| crystal | symmetry | system | method | remark | result | experiment |
|---|---|---|---|---|---|---|
| NbTaTi3 | - | slab cut parallel to the (110) plane, about 10 Å thick (on the ordered crystal's own axes) | DFT (PBEsol) | - | theoretical bandgap 0.00 eV | - |
| VBaS2O8 | No. 148 | - | TASK | - | largest on-site spin moment 2.785 Bohr magnetons | - |
| AgLiCs2Br4 | No. 99 | - | HSE06 hybrid DFT | - | theoretical bandgap 3.30 eV | - |
| V3ScB8 | No. 191 | neutral B vacancy (site 1 of 2), 48-atom cell, from the pure elements | HSE06 hybrid DFT | doubtful: it includes the strain energy of another functional's geometry | defect formation enthalpy ΔHf 2.53 eV | - |
| U4Si2Ge2O15N | P1 | - | HSE06 hybrid DFT | - | theoretical ε(lowest unoccupied) − ε(highest occupied) 1.266 eV; largest on-site spin moment 1.694 Bohr magnetons | - |
| SnNbBa2O6 | No. 225 | - | MS2 | doubtful: it includes the strain energy of another functional's geometry | excess enthalpy over a mechanical mixture of Pm-3m BaSnO3 and Pm-3m BaNbO3 72.79 meV/atom | - |
| Zn5Hg3S8 | No. 6 | neutral Hg vacancy (site 1 of 3), 32-atom cell | r2SCAN meta-GGA | - | mean outward relaxation of the nearest neighbours around the defect -0.139 Å; maximum change in position of a host atom 0.328 Å | - |
| Au3Ni3Te8 | No. 166 | Ga at the Au position (4-fold site), 1 in 6 | BLYP | - | DOS within ~0.4 eV of EF 0.632 states/eV per atom | - |
| MgIr4 | - | (110) film, about 13 Å thick ({210} on the underlying cubic axes), with Pt for the outermost Ir | DFT (PBEsol) | - | DOS within ~0.2 eV of EF 0.990 states/eV per atom | - |
| Ag3CuPt6W2 | No. 107 | - | r2SCAN meta-GGA | - | volumetric mass density 17.16 g/cc; average nearest-neighbor distance 2.732 Å; a 3.963 Å; lattice parameter c 23.73 Å; average nearest-neighbor distance around Cu (CN = 12) 2.792 Å; average nearest-neighbor distance around Ag (CN = 12) 2.840 Å | - |
| Zr2PbBaO6 | No. 146 | - | DFT (PBEsol) | - | harmonic mean of the directional hole effective masses 1.450 m₀; excess enthalpy over a mechanical mixture of R-3 PbZrO3 and R-3 BaZrO3 -5.303 meV/atom | - |
| Be3CuS4 | P-43m | - | DFT-LDA | doubtful: it includes the strain energy of another functional's geometry | excess enthalpy over a mechanical mixture of F-43m BeS and F-43m CuS 73.11 meV/atom | - |
| ScLiI4 | No. 12 | Se at the I position (next to 1 Li and 2 Sc), 1 in 24 | PET-OMat-S+D3(BJ) (machine-learned potential) | - | ΔE_sub 1.21 eV | - |
| B1 zinc oxide | - | - | SevenNet-l3i5 (machine-learned potential) | - | volume 10.2 Å3/atom | ZnO (P63mc): volume 11.90 Å³/atom (293 K, diffraction) |
| SnCd2Pb2Se5 | No. 166 | - | PET-OMAD-S (machine-learned potential) | - | volume 25.4 Å3/atom | - |
| Cu2ZnGeTe4 | I-42m | V substituting for Ge, 1 in 5 | PBEsol+DMFT | - | maximum long-time d-shell magnetic moment in the paramagnetic phase 2.892 Bohr magnetons; largest instantaneous d-electron local moment 3.209 Bohr magnetons | - |
| InScY2N4 | No. 65 | neutral N vacancy (next to 1 In, 1 Sc and 4 Y), 32-atom cell | HSE06 hybrid DFT | - | theoretical largest eigenvalue gap in the neighborhood of the Fermi level 1.134 eV; theoretical ε(lowest unoccupied) − ε(highest occupied) 0.000 eV | - |
| Sn3GeSi2 | No. 119 | neutral native Sn interstitial, 30-atom cell, from the pure elements | r2SCAN+rVV10+SOC | doubtful: it includes the strain energy of another functional's geometry | defect formation enthalpy ΔHf 3.15 eV | - |
| Zr2Sr2Sb2OF2 | No. 139 | - | r2SCAN+SOC | - | DOS within ~0.4 eV of EF 0.270 states/eV per atom | - |
| ZrCo2Si2 | No. 139 | Au at the Si position, 1 in 10 | r2SCAN+rVV10 | - | DOS within ~0.4 eV of EF 0.540 states/eV per atom | - |
| ZrS3 | P21/m | sheet, 1 layer | CHGNet 0.3.0+D3(BJ) (machine-learned potential) | - | cleavage energy 0.44 J/m2 | - |
| Pd2Te(0 0 1) surface | No. 139 | 8.2 Å film | DFT (PBEsol) | - | DOS within ~0.2 eV of EF 0.548 states/eV per atom | - |
| CuCd2P2O8(0 0 1) surface | No. 2 | 13.0 Å film | HSE06 hybrid DFT | - | average nearest-neighbor distance 1.666 Å; extent of the slab's atomic coordinates along the surface normal 11.07 Å; minimum interatomic distance 1.519 Å | - |
| Ca2MgRh4As3 | P-4m2 | Si substituting for As (4-fold site), 1 in 12 | DFT (PBEsol) | - | ΔE_sub -0.21 eV | - |
| SnZnNa2S4 | No. 121 | - | DFT-LDA | - | me* 0.23 m₀ | - |
| SnCu2Cl6 | - | Pd at the Cu position in a sheet, 1 in 8 | r2SCAN meta-GGA | - | a 6.438 Å; geometric thickness (center to center of the outermost atoms) 2.906 Å; average nearest-neighbor distance at the 3-coordinate dopant site 2.600 Å; areal strain based on area per atom 0.836 % | - |
| Pd2Se3 | No. 63 | 2D sheet, 2 layers | HSE06+D3 | - | IP 5.49 eV | - |
| Eu2PBr | No. 166 | - | HSE06 hybrid DFT | doubtful | theoretical bandgap 0.25 eV | - |
| Sn3In8Sr3 | No. 12 | neutral Sn vacancy (12-fold site), 28-atom cell, from the pure elements | SOGGA | doubtful: it includes the strain energy of another functional's geometry | defect formation enthalpy ΔHf 0.86 eV | - |
| cadmium telluride (CdTe) | No. 62 | (0 1 0) surface, 9.5 Å film | DFT (PBEsol) | - | IP 5.13 eV | CdTe (F-43m): ionisation energy 5.78 eV |
| Sn3Si5Ge8 | R3m | Sb substituting for Ge (site 5 of 8), 1 in 24 | HSE06 hybrid DFT | - | DOS within ~0.4 eV of EF 0.126 states/eV per atom | - |
| CuInSb | No. 216 | - | r2SCAN meta-GGA | - | a 6.432 Å; volumetric mass density 7.491 g/cc; average nearest-neighbor distance 2.785 Å; average nearest-neighbor distance around Sb (CN = 4) 2.785 Å | - |